First-principles data

formula & symmetry & system & functional & remark & result & measured \\
\hline
NbBe2 & P63/mmc, No. 194 & - & r²SCAN+rVV10 & - & total magnetic moment per atom 0.00 μB/atom & - \\
CaMg14FeO16 & Pmmm, No. 47 & - & r²SCAN+U & - & cell volume per atom 9.7 Å3/atom & - \\
NdCoAl4 & Pmma & (001) surface, no spin & DFT-r2SCAN & - & E_vac − E_F 3.42 eV & - \\
α-AgSbS2 & C2/c, No. 15 & - & r²SCAN+rVV10 & - & cell volume per atom 23.2 Å3/atom & volume = 23.17 Å³/atom (diffraction) \\
Sr4IrO6 & R-3c & - & DFT-r2SCAN & the magnetic order is undecided & largest atom-resolved magnetic moment 0.47 Bohr magnetons; magnetization 0.07 T; energy advantage of parallel spin alignment over the best alternative arrangement 0.0 meV per magnetic atom & - \\
YAgBi2 & P4/nmm & - & phonons alone in PBEsol, at 300 K, with spin-orbit coupling & - & phonon contribution to the electrical resistivity at 300 K, including spin-orbit effects 36.01 uOhm cm; electron mean free path at 300 K including spin-orbit coupling 9.4 nm & - \\
RhPt3Bi8 & P2/m, No. 10 & - & r²SCAN+rVV10 & - & calculated E_gap 0.00 eV & - \\
Li2BaPt & Pmmn & - & DFT-r2SCAN & - & K_0 33 GPa & - \\
AgMg2InSe4 & Pmn21, No. 31 & temperature: 600, bands: hse06, carriers: electrons, doping: 19 & phonons at Γ and the response to a field (r²SCAN+rVV10) & - & static permittivity entered in the AMSET transport calculation 8.0; effective polar phonon frequency in energy units 31 meV & - \\
MgHg2Te3 & Cc, No. 9 & temperature: 300, mass of: Hg, mass: 112.4 & Boltzmann equation in r²SCAN+rVV10, with Hg's mass set to 112.4 & - & r2SCAN Boltzmann-transport lattice thermal conductivity κ_lat at 300 K, averaged over x, y and z, with the mass of one element artificially changed 0.63 W/(m·K); lattice thermal conductivity along the most conductive direction at 300 K (BTE, r2SCAN, atomic mass of one element changed) 0.67 W/(m·K); lattice thermal conductivity along the least conductive direction at 300 K (BTE, r2SCAN, one element's atomic mass modified) 0.61 W/(m·K); κ_lat anisotropy ratio (max/min) at 300 K from the r2SCAN phonon BTE with mass substitution on a single element 1.10; κ_lat (avg., isotopically pure, 300 K, r2SCAN-BTE, mass of one element modified) 0.63 W/(m·K); mean phonon Γ/ω at 300 K (r2SCAN BTE, atomic mass of one species altered) 6.58 % & - \\
sulvanite-type Cu3NbS4 & - & - & r²SCAN+rVV10 & - & total magnetic moment per atom 0.00 μB/atom & - \\
CsBiMo2O8 & P2/c, No. 13 & temperature: 600, bands: hse06, carriers: electrons, doping: 19 & AMSET without the carriers' screening of phonons (r²SCAN's bands fitted to HSE06's, with spin-orbit coupling) & - & electron mobility at 600 K (AMSET) 0.0 cm²/(V s); electron drift mobility along the second-best axis at T = 600 K from AMSET 0.0 cm²/(V s); fraction of electron scattering due to polar phonons in the pure crystal at 600 K 99 %; inverse electron lifetime due to polar phonons in the impurity-free crystal at 600 K 1358.1 per ps; electron drift mobility μ computed using AMSET at a carrier density of 10¹⁹ cm⁻³ and 600 K 0.0 cm²/(V s); σ (AMSET, n_e = 10¹⁹ cm⁻³, T = 600 K) 1 S/cm & - \\
monoclinic FePO4 & P21/c & - & r²SCAN+U & - & total magnetic moment per atom 0.00 μB/atom & - \\
β-GaO(OH) & - & - & strained cells' levels (r²SCAN, without spin-orbit coupling) & - & valence-band deformation potential 2.6 eV & - \\
Hf2SiAs3 & P-4m2, No. 115 & - & DFT-r2SCAN & - & ρ 9.33 g/cc; signed distance to the hull of all other phases (positive above) 11 meV per atom; cohesive energy E_c 5.13 eV/atom; total DOS at the Fermi energy 0.27 per eV per atom & - \\
GaAl3O6 & R-3 & - & DFT-r2SCAN & - & K_0 251 GPa & - \\
BN & Fmm2, No. 42 & - & r²SCAN+rVV10 & - & total magnetic moment per atom 0.00 μB/atom & - \\
ScInSe3 & Cmc21, No. 36 & - & G0W0@r²SCAN & - & G₀W₀ onset energy for fast impact ionization by hot electrons 5.1 eV; calculated G₀W₀ bandgap E_g entering the impact ionisation rates 1.71 eV; onset of fast hole impact ionization (II) in one-shot GW 3.8 eV; G0W0 quasiparticle lifetime of electrons 15 eV above the conduction band minimum 0.52 fs & - \\
Y4SbSe3 & I4/mmm, No. 139 & - & r²SCAN, from the optical spectrum & - & plasma frequency ω_p of the free electrons 5.25 eV & - \\
double perovskite Ba2InNbO6 & - & - & G0W0@r²SCAN, with spin-orbit coupling where it matters, averaged at 300 K, over all directions & - & mean G₀W₀ electron effective mass 2.40 m_0 & - \\
Cu8As & I4/mmm & - & r²SCAN+rVV10 & - & cell volume per atom 11.8 Å3/atom & - \\
SrCuScTe3 & Cmcm, No. 63 & - & a photodiode's simulation (drift-diffusion, with HSE06's gap and AMSET on r²SCAN's bands) & - & photodetector bandwidth 13.98 GHz; bandwidth-efficiency product (BEP) 13.98 GHz; photocurrent density at saturation 1857.8 A/cm²; quantum efficiency under 405 nm illumination 100 % & - \\
ordered MoTe0.5Se1.5 & Pbcm, No. 57 & - & r²SCAN+rVV10 & - & shear modulus 32 GPa; Young's modulus E 77 GPa & - \\
NiPd2Sn4 & C2/m, No. 12 & - & DFT-r2SCAN & - & shear modulus 40 GPa; Young's modulus E 105 GPa & - \\